DFT results

[DFT (PBE)] monoclinic Ni1 O3 P1 [C2/m, no. 12]: largest atomic spin magnetic moment = 1.668 μB
[DFT-LDA] trigonal Mo2 Nb1 Re1 S8 [P3m1, no. 156], (0001) biaxial strain, ε = +1.5% (remark: doubtful): largest atomic spin magnetic moment = 0.139 μB
[PBE+U] CoRhF5 [C2/c]: largest atomic spin magnetic moment = 2.780 μB
[DFT (PBE)] tetragonal Mn1 S1 [I4̄m2, no. 119], (001) biaxial strain, ε = +2%: largest atomic spin magnetic moment = 3.898 μB, elastic strain energy = 3.175 meV per atom, mean in-plane stress σ∥ (positive = tensile) = 1.246 GPa; vs measured: unstrained Mn1 S1 (α, Fm-3m): ordered moment = 5 μB (for Mn, 4.2 K)
[PBE+U] rhombohedral Fe3 O6 Ti1 [R3, no. 146]: largest atomic spin magnetic moment = 4.119 μB
[DFT (PBEsol)] orthorhombic Li1 Ni1 O2 [Fddd, no. 70] (remark: doubtful): largest atomic spin magnetic moment = 0.686 μB
[DFT (PBE)] cubic B6 Ir20 Mn3 [Fm3̄m, no. 225]: largest atomic spin magnetic moment = 3.650 μB
[PBE+U] Cu3MnFe2O6 [P-1]: largest atomic spin magnetic moment = 4.470 μB
[DFT (PBE)] tetragonal Ba2 Mn1 O6 Ti1 [P4/mmm, no. 123], at the lattice parameters of Sr₂TiMnO₆: largest atomic spin magnetic moment = 2.543 μB
[r2SCAN meta-GGA] Li2Co5Si4O14 [P-1]: largest atomic spin magnetic moment = 2.710 μB
[r2SCAN meta-GGA] fresnoite-type Rb₂V₃O₈: largest atomic spin magnetic moment = 0.950 μB
[r2SCAN meta-GGA] monoclinic Co2 K2 Nb4 O13 [C2/m, no. 12]: largest atomic spin magnetic moment = 2.680 μB
[DFT (PBE)] hexagonal Co3 P1 Sc9 W1 [P6₃/mmc, no. 194]: largest atomic spin magnetic moment = 0.000 μB
[r2SCAN meta-GGA] orthorhombic Mn4 O13 V2 [Fmmm, no. 69]: largest atomic spin magnetic moment = 2.870 μB
[r2SCAN meta-GGA] rhombohedral Al2 Co3 Li1 O8 [R3m, no. 160]: largest atomic spin magnetic moment = 0.000 μB
[PBE+U] CaVSi2O7 [Cmcm]: largest atomic spin magnetic moment = 1.060 μB
[DFT (PBEsol)] tetragonal O7 Ru2 Sr3 [I4/mmm, no. 139], uniaxially strained by -1.5% along [110] (remark: doubtful): largest atomic spin magnetic moment = 0.611 μB, elastic strain energy = -0.996 meV per atom
[DFT (PBEsol)] Br4 Cd1 Co1, freestanding sheet, in-plane strain: +2%, biaxial: largest atomic spin magnetic moment = 2.405 μB
[DFT (PBE)] hexagonal Al9 Ba1 Co2 [P6/mmm, no. 191]: largest atomic spin magnetic moment = 0.000 μB
[HSE06 hybrid DFT] cubic Bi1 Fe1 O3 [Pm3̄m, no. 221]: largest atomic spin magnetic moment = 4.020 μB; vs measured: Bi1 Fe1 O3 (perovskite, R3c): ordered moment = 3.7 μB (for Fe, neutron diffraction)
[B3LYP] α-VSO5 [P4/n], spins ferromagnetic: largest atomic spin magnetic moment = 1.030 μB
[r2SCAN meta-GGA] orthorhombic Ag1 Cs2 O4 V1 [Cmc2₁, no. 36]: largest atomic spin magnetic moment = 0.000 μB
[r2SCAN meta-GGA] rhombohedral Co1 Cu2 F6 Ni1 [R3̄, no. 148]: largest atomic spin magnetic moment = 2.570 μB
[PBE+U] triclinic Mn1 Na1 O2 [P1̄, no. 2], -3.6% equibiaxial strain in (001), other strain components zero: largest atomic spin magnetic moment = 3.738 μB; vs measured: unstrained Mn1 Na1 O2 (P-1): ordered moment = 2.92 μB (for Mn, neutron powder diffraction)